Computed values

According to r2SCAN+rVV10, Sc2S3 (R-3c) (+1.6% biaxial strain in the (11-20) plane) has a mean atomic volume of 21.3 Å3/atom.
According to PET-OMAD-S (machine-learned potential), rhombohedral ordered Mg0.5Cd0.5Te (R3m) has a mean atomic volume of 33.8 Å3/atom.
At the HSEsol level, orthorhombic Au3Nb2 (Immm) shows a mean atomic volume of 16.8 Å3/atom.
At the PBEsol level, MgZnSe2 (R-3m) shows a mean atomic volume of 19.3 Å3/atom.
According to LDA, 1T-vanadium disulfide (-1.2% uniaxial strain along [11-20]) has a mean atomic volume of 15.4 Å3/atom.
At the r2SCAN level, orthorhombic HfO8SiTi2 (Cmm2) (at 3 GPa) shows a mean atomic volume of 10.1 Å3/atom.
According to mBEEF, BaZn2Ge2 (I4/mmm) has a mean atomic volume of 22.0 Å3/atom.
At the r2SCAN level, cubic AlHgSc2 (Fm-3m) shows a mean atomic volume of 20.6 Å3/atom.
Experiment gives unstrained Cu (Fm-3m) a volume of 11.81 Å³/atom (diffraction). At the LDA level, cubic copper (Fm-3m) (+1% biaxial strain in the (110) plane) shows a mean atomic volume of 11.1 Å3/atom.
In experiments on unstrained CdS (P63mc), the volume is 25.12 Å³/atom (diffraction). According to MACE-MPA-0 (machine-learned potential), wurtzite cadmium sulphide (+1.5% biaxial strain in the (11-20) plane) has a mean atomic volume of 26.7 Å3/atom.
According to PBEsol, rhombohedral Bi2InS4Tl (R-3m) (1 + 1 superlattice) has a mean atomic volume of 25.5 Å3/atom.
According to r2SCAN, rhombohedral Cu2InMg4 (R-3m) has a mean atomic volume of 18.6 Å3/atom.
According to LAK, hexagonal BaO3Pd (P6_3mc) has a mean atomic volume of 15.7 Å3/atom.
In the lab, Cu2HgSnSe4 (I-42m) shows a volume of 24.25 Å³/atom (diffraction). According to LDA, stannite Cu2HgSnSe4 (I-42m) has a mean atomic volume of 23.6 Å3/atom.
At the r2SCAN level, orthorhombic RuW (Pmma) shows a mean atomic volume of 14.8 Å3/atom.
In the lab, unstrained NbB (Cmcm) shows a volume of 11.39 Å³/atom (diffraction). At the PBEsol level, CrB-type niobium monoboride (Cmcm) (+1.6% biaxial strain in the (001) plane) shows a mean atomic volume of 11.5 Å3/atom.
In experiments on SrCN2 (R-3m) at ambient pressure, the volume is 17.12 Å³/atom (293 K, diffraction). According to PET-OMat-S (machine-learned potential), beta-strontium cyanamide (at 6 GPa) has a mean atomic volume of 16.1 Å3/atom.
At the PET-MAD-S 1.6 (machine-learned potential) level, orthorhombic ordered Sn0.5Ge0.25Si0.25O2 (Imm2) shows a mean atomic volume of 10.3 Å3/atom.
According to r2SCAN, hexagonal AuPSr (P-6m2) has a mean atomic volume of 23.2 Å3/atom.
At the r2SCAN level, tetragonal BeMgP4Pb2 (I-4) shows a mean atomic volume of 23.5 Å3/atom.
According to r2SCAN+rVV10, trigonal ordered WS0.25Se1.75 (P3m1) has a mean atomic volume of 20.6 Å3/atom.
At the r2SCAN level, orthorhombic ClO2Rb (Cmcm) (-1% biaxial strain in the (001) plane) shows a mean atomic volume of 19.8 Å3/atom.
According to HISS, rhombohedral ordered Hg0.8Mg0.2S0.8Se0.2 (R3m) has a mean atomic volume of 25.5 Å3/atom.
At the PET-MAD-S 1.6 (machine-learned potential) level, Heusler Pd2SnZr shows a mean atomic volume of 17.9 Å3/atom.
At the PBEsol level, KCdSbBr6 (P312) shows a mean atomic volume of 35.2 Å3/atom.
At the HSE06 level, orthorhombic Ga5Sb3Se3 (Pmm2) shows a mean atomic volume of 28.4 Å3/atom.
In experiments on unstrained Ir3Mo (P63/mmc), the volume is 14.29 Å³/atom (diffraction). At the PBEsol level, hexagonal Ir3Mo (P6_3/mmc) (+1.2% biaxial strain in the (11-20) plane) shows a mean atomic volume of 14.4 Å3/atom.
According to vdW-DF, trigonal HfS2Te2W (P3m1) has a mean atomic volume of 25.9 Å3/atom.
According to r2SCAN, trigonal ordered Na0.5Li0.5BeSb (P-3m1) (+2.4% uniaxial strain along [11-20]) has a mean atomic volume of 20.4 Å3/atom.
According to r2SCAN, tetragonal MoTa3W2 (P4/mmm) has a mean atomic volume of 16.7 Å3/atom.
As measured, unstrained Mn (I-43m) has a volume of 12.21 Å³/atom (298 K, diffraction). According to PET-OMAD-S (machine-learned potential), rhombohedral manganese (R-3m) (+2% biaxial strain in the (0001) plane) has a mean atomic volume of 10.6 Å3/atom.
At the r2SCAN level, SrCaSb (I4/mmm) (at 8 GPa) shows a mean atomic volume of 29.3 Å3/atom.